Simulation summary

| Formula | Symmetry | Case | experiment | Method | Remark | Work function [eV] |
|---|---|---|---|---|---|---|
| VO2(B) | C2/m | (001) surface, 12.3 Å film | VO2 (P21/c): work function = 4.81 eV | PBE | - | 4.74 |
| (110) CrGa2Mn surface | No. 225 | d_slab = 6.2 Å | - | LDA | - | 4.94 |
| HfS2TaTe2 | No. 10 | atomically thin sheet, 2L | - | LDA | - | 4.91 |
| (0001) hcp Co surface | - | d_slab = 9.9 Å | work function = 5.1 eV (hcp, (0001) face, 300 K, photoemission) | PBEsol | - | 5.11 |
| (11-20) AlB2P3 surface | No. 156 | d_slab = 5.1 Å | - | HSEsol | doubtful: the k-mesh, or the interpolation on it, may be too coarse | 5.72 |
| NiH | - | (001) film, about 11 Å thick, with V for the outermost Ni | - | PBEsol | - | 4.27 |
| In3P2As | I4/mmm | (100) surface, 3.9 Å film | - | r²SCAN | - | 4.66 |
| (100) LaLiO4V surface | No. 129 | d_slab = 5.7 Å | - | r²SCAN | doubtful | 3.02 |
| Ag | - | (10-10)-cut slab, thickness ~7 Å, In replacing the outermost Ag atoms | - | WC | - | 4.34 |
| (10-10) MoO2V surface | No. 164 | d_slab = 4.7 Å | - | PBE | doubtful: the cells may differ in a second way, such as a distortion that only some of them made, so their differences needn't come from the stated change | 4.16 |
| (001) C3Nb2Ta surface | No. 71 | d_slab = 19.0 Å | - | WC | - | 3.90 |
| Ti2NbN3 | I4/mmm | (001) surface, 12.8 Å film | - | PBEsol | - | 3.25 |